According to r2SCAN, TaCuGe (space group Pnma) has a bulk modulus B_0 of 187 GPa.
According to r2SCAN, Zr2BSb (space group P63/mmc) has a bulk modulus B_0 of 125 GPa.
At the r2SCAN+rVV10 level, Cu₂CdSnTe₂Se₂ (space group Fmm2) shows a bulk modulus B_0 of 57 GPa.
At the r2SCAN+D4 level, 1T-ZrS₂ (space group P-3m1) shows a bulk modulus B_0 of 34 GPa. As measured, it has a bulk modulus of 32.7 GPa (powder, synchrotron XRD without pressure medium).
At the r2SCAN+rVV10 level, Sc2SbS (space group Pnma) shows a bulk modulus B_0 of 85 GPa.
According to r2SCAN, Sc₂GeS (space group R-3m) has a bulk modulus B_0 of 86 GPa.
At the r2SCAN level, NaCaNdF₆ (space group P3) shows a bulk modulus B_0 of 83 GPa.
At the r2SCAN+rVV10 level, RuSn₂ (space group I4/mcm) shows a bulk modulus B_0 of 139 GPa.